Simulation summary

Q: What does r2SCAN give for an interstitial Al atom in ScHf<sub>5</sub>N<sub>6</sub> (space group C2/m)?
A: The change of the cell's net moment with one Al atom added is 0.00 μB.

Experimentally, MoO3 (Pnma) has a band gap of 3.0 eV (orthorhombic layered).
Q: What does DD-r²SCANH with spin-orbit coupling give for α-molybdenum(VI) oxide (space group Pnma)?
A: The calculated band gap is 3.91 eV.

Q: What does r2SCAN give for Ba6MgHf(BO3)6 (space group R-3)?
A: The energy of formation is -3.07 eV/atom.

Task: estimate the the study of a defect in DD-RSH-CAM (with r²SCAN+rVV10's lattice and size correction) result for Ne substituting for In in InP (indium phosphide).
Answer: defect's deepest level by DD-RSH-CAM, from the nearer band edge 0.26 eV

Task: estimate the r2SCAN result for NaPd<sub>3</sub>InSn (space group P3m1).
Answer: volume 20.4 Å³/atom

Q: What does r2SCAN give for BaCu4P2 (space group R-3m)?
A: The energy of formation is -0.44 eV/atom.

Q: What does r2SCAN give for the (110) surface of Pb15BiTe16 (space group Im-3m)?
A: The surface energy is 0.30 J/m2.

Task: estimate the a fit to the RPA's screening (on r²SCAN's bands) result for CaCd2P2 (space group P-3m1).
Answer: inverse range of the screening 1.26 Å⁻¹

Task: estimate the r²SCAN, against HSE06's band edges result for Ti substituting for Si in 2H-silicon carbide.
Answer: defect's acceptor level, above the valence-band top 3.09 eV and defect's deepest level, from the nearer band edge 0.08 eV

Q: What does r²SCAN+rVV10 give for TaNb<sub>4</sub>Se<sub>2</sub>S<sub>2</sub> (space group C2/m)?
A: The surface energy of the lowest termination of the easiest face is 0.67 J/m² and the work function of the lowest termination of the easiest face is 5.25 eV.

Q: What does r2SCAN give for Ta<sub>4</sub>NiGa (space group I422)?
A: The net moment is 0.00 μB/atom.

Task: estimate the r2SCAN result for CsLu<sub>2</sub>CuSe<sub>4</sub>(130) surface (space group Cmcm).
Answer: ionization energy 4.25 eV

Q: What does r2SCAN give for CrCoAs (space group P-62m)?
A: The density is 7.74 g/cm³, the energy above competing phases is 47 meV/atom, the cohesive energy is 3.92 eV/atom and the states at Fermi level is 0.37 per eV per atom.

Q: What does r²SCAN+rVV10 give for a (113)-oriented surface of AgGaSe<sub>2</sub> (AGSe) (space group P-4m2)?
A: The surface energy is 0.49 J/m2.

Q: What does r2SCAN give for Nb<sub>5</sub>V<sub>2</sub>(110) surface (space group I4/mmm)?
A: The surface energy is 2.22 J/m2.

Q: What does r²SCAN+rVV10 give for CdSnSbP (space group I2<sub>1</sub>2<sub>1</sub>2<sub>1</sub>)?
A: The density is 5.40 g/cm³, the energy above competing phases is 45 meV/atom and the cohesive energy is 2.83 eV/atom.

Task: estimate the r²SCAN+rVV10 result for YSb<sub>3</sub>Se<sub>6</sub>(10-1) surface (space group P2<sub>1</sub>/m).
Answer: surface energy 0.26 J/m2

Task: estimate the r²SCAN+rVV10 result for La<sub>2</sub>TeI<sub>2</sub> (space group R-3m).
Answer: bulk modulus 23 GPa

Task: estimate the r2SCAN result for ScRuSn (space group P-62m).
Answer: shear modulus 50 GPa and Young's modulus 133 GPa

Q: What does HSE06+D3 give for HfSeS (space group P3m1)?
A: The calculated band gap is 1.27 eV.

As measured, ZrBr (R-3m) has a volume of 24.86 Å³/atom (diffraction).
Task: estimate the r2SCAN result for ZrBr (zirconium monobromide) (space group R-3m) (spin-unpolarized).
Answer: volume 26.1 Å³/atom

Task: estimate the r2SCAN result for Pd<sub>5</sub>PbSb (space group P4/mmm).
Answer: bulk modulus 139 GPa

Task: estimate the r²SCAN+rVV10 result for smithsonite (zinc carbonate).
Answer: depth of the self-trapped hole's level 1.08 eV and hole self-trapping energy 0.33 eV

Task: estimate the HSE06 (on a learned potential's structures, which DFT didn't relax again where its forces were small, with any size correction from that potential's own relaxations, and in HSE06's lattice) result for AlVO<sub>3</sub> (space group R-3).
Answer: migration barrier for interstitial H in all three directions, by HSE06 0.727 eV

Q: What does r2SCAN give for CsYGeS<sub>4</sub> (space group P2<sub>1</sub>)?
A: The density is 3.58 g/cm³, the energy above competing phases is -25 meV/atom and the cohesive energy is 4.42 eV/atom.

Task: estimate the the RPA on parting layers (on PBEsol's orbitals, with r²SCAN+rVV10's spacing and relaxation) result for ZnZrCl6 (space group P-31c).
Answer: exfoliation energy by the RPA 10.2 meV/Å²

Q: What does r²SCAN+rVV10 give for Ag<sub>2</sub>GeTe<sub>2</sub>Se (space group Cmc2<sub>1</sub>)?
A: The bulk modulus is 48 GPa.

In experiments on SrZrO3 (Pnma), the volume is 13.79 Å³/atom (diffraction).
Q: What does r²SCAN+rVV10 give for orthorhombic perovskite SZO (space group Pnma) (spin-unpolarized)?
A: The volume is 13.8 Å³/atom.

Q: What does r²SCAN+rVV10 give for CsY<sub>3</sub>O<sub>5</sub> (space group Pnma)?
A: The energy of formation is -3.48 eV/atom.

Task: estimate the r²SCAN+U result for Cu<sub>32</sub>Cd<sub>15</sub>CrO<sub>64</sub> (space group C2).
Answer: density 6.72 g/cm³, energy above competing phases 27 meV/atom and states at Fermi level 0.09 per eV per atom

Q: What does r²SCAN+rVV10 give for Sr<sub>2</sub>GeSe<sub>4</sub> (space group Ama2)?
A: The energy of the cheapest swap of two unlike atoms is 2.72 eV.

Q: What does r2SCAN give for Ru<sub>3</sub>Si (space group P4/mmm)?
A: The bulk modulus is 304 GPa.